Computed values

compound; symmetry; system; functional; remark; result; experiment
tantalum niobium nitride TaNb2N3; P-6m2; Sb on the Nb site (Sb_Nb), 1 out of 8; GGA-PBE; doubtful: the average over energy may be far from the value at the Fermi level itself, and can even change the other way; DOS within ~0.4 eV of EF 0.150 states/eV per atom; -
titanium molybdenum carbide TiMo3C4; P-6m2; -; r²SCAN; -; "DOS within ~0.4 eV of EF 0.498 states/eV per atom; spin polarisation near the Fermi level 14.48 %; maximum local spin moment 0.424 Bohr magnetons"; -
w-boron nitride; P63mc; (10-10)-oriented surface, 11.1 Å slab; revTPSS; -; CBM depth below vacuum 2.48 eV; BN (cubic, F-43m): electron affinity = -0.3 eV
NbPS; Immm; (001) surface, 6.0 Å film; optB88-vdW; -; electron work function 5.32 eV; -
CoRu; -; (001) film, about 12 Å thick; optB88-vdW; -; electron work function 4.94 eV; -
Mo2Te3S; Cm; two-dimensional crystal, 1 layer thick; DFT-LDA; doubtful: it includes the strain energy of another functional's geometry; E_form -0.35 eV atom⁻¹; -
iron niobium selenide FeNbSe4; Cm; -; PBE+D3(BJ); -; DOS(EF) 0.321 states/eV per atom; -
beta-lithium antimonide; -; (110)-oriented surface, 9.2 Å slab; HSE06@PBE; -; calculated energy band gap 1.40 eV; bulk Li3Sb (β, Fm-3m): band gap = 1.25 eV
Co4HfZrSi4; Cmmm; -; LAK; -; DOS within ~0.4 eV of EF 0.423 states/eV per atom; -
magnesium zinc sulfide Mg5ZnS6; P31m; -; GGA-PBEsol; -; "frequency of the highest optical mode at Γ in the computed cell 355.6 cm-1; enthalpy of mixing ΔH_mix from the P63mc end members ZnS and MgS 6.121 meV/atom"; -
LuTlPI; R3m; two-dimensional crystal, 2-layer stack; GGA-PBEsol; -; calculated lowest direct bandgap 1.834 eV; -
potassium hexafluoroarsenate (KAsF6); R-3; (11-20)-oriented surface, 7.4 Å slab; GGA-PBEsol; -; CBM depth below vacuum 4.30 eV; -
In3Al2P4As; R3m; (11-20)-oriented surface, 6.1 Å slab; PET-OMat-S (machine-learned potential); -; γ_surf 0.63 J/m^2; -
Ru2GeSi; P21; (100)-oriented surface, 14.3 Å slab; GGA-PBEsol; -; calculated energy band gap 0.00 eV; bulk RuSi0.5Ge0.5 (alloy, P213): band gap = 0.2 eV (electrical transport)
1T-HfS2; P-3m1; sheet, 1 layer; optB88-vdW; -; hole effective mass mh* harmonically averaged over directions 0.265 m_e; -
LiFe6Si4; R-3m; -; LAK; -; net magnetic moment μ 1.23 μB/atom; -
GeSi3; P2/m; -; HSE03; -; calculated energy band gap 0.66 eV; -
PbSi2Ge3; P1; -; PET-OMat-S (machine-learned potential); -; volume 25.2 Å³ per atom; -
SiGe; P21; Ga on the Si site (Ga_Si) (site 7 of 8), 1 out of 16; r²SCAN; -; "calculated widest gap in the density of states around EF 0.544 eV; calculated E_LUMO − E_HOMO 0.000 eV"; Si0.5Ge0.5 (alloy, amorphous): optical gap = 1.43 eV (film, hydrogenated a-Si,Ge:H, about 50 at.% Ge, magnetron sputtered, Tauc plot)
Mo2Cr intermetallic; I4/mmm; (110)-oriented surface, 6.5 Å slab; GGA-PBE; doubtful; DOS within ~0.2 eV of EF 1.106 states/eV per atom; -
C54 TiGe2; Fddd; (010) surface, 10.8 Å film; PET-OMAD-S (machine-learned potential); -; γ_surf 1.59 J/m^2; -
thenardite (Na2SO4); Fddd; F substituting for O, 1 in 16; PW91; doubtful: it includes the strain energy of another functional's geometry; ΔE_sub 0.87 eV; -
Sn2SiGeO8; I-4; -; rigid-ion Morse (force field); -; "frequency of the highest optical mode at Γ in the computed cell 884.4 cm-1; enthalpy of mixing ΔH_mix from the I41/a end members SnGeO4 and SnSiO4 3.608 meV/atom"; -
tungsten molybdenum silicide W2MoSi6; Immm; (010)-oriented surface, 7.9 Å slab; GGA-PBE; -; electron work function 4.49 eV; -
rock-salt zirconium nitride; -; (001)-oriented surface, 18.2 Å slab; r2SCAN+SOC; -; electron work function 2.11 eV; ZrN (Fm-3m): work function = 3.9 eV
chalcostibite copper antimony disulfide; -; Zn on the Cu site (Zn_Cu), with 25% zinc; GGA-PBE; -; "a 6.207 Å; b lattice parameter 3.833 Å; lattice parameter c 14.48 Å; mean distance between the dopant and its 4 nearest neighbours 2.367 Å; change in average atomic volume 1.129 %"; -
Pb3CdTe4; C2/m; -; GGA-PBEsol; doubtful: the gap is so narrow that the bands may be inverted; electron band mass 0.15 m_e; -
molybdenum chromium nitride Mo3CrN4; P-6m2; In on the Mo site (In_Mo) (site 2 of 2), 1 out of 12; r²SCAN; doubtful; DOS within ~0.4 eV of EF 0.484 states/eV per atom; -
Cu2TlTe2; I4/mmm; -; MACE-MPA-0 (machine-learned potential); -; volume 25.6 Å³ per atom; -
ZnSnO3; C2/m; (100) surface, 19.0 Å film; HSE06@PBE; -; CBM depth below vacuum 5.36 eV; -
PbSi3C3Sn; -; two-dimensional crystal; r²SCAN; doubtful; DOS within ~0.4 eV of EF 0.187 states/eV per atom; -
tetragonal strontium titanate; -; -; GGA-PBEsol; -; "elastic constant C44 81.18 GPa; ν (Hill average) 0.271; aggregate compressional wave velocity VP 7.784 km/s; polycrystalline shear wave velocity 4.365 km/s; θD^el 636.1 K"; "Debye temperature = 495 K (single crystal, calorimetric, relaxation calorimetry); SrTiO3 (Pm-3m): Poisson's ratio = 0.24; SrTiO3 (perovskite structure, Pm-3m): longitudinal speed of sound = 8.03 km/s (polycrystal), transverse speed of sound = 4.78 km/s (polycrystal)"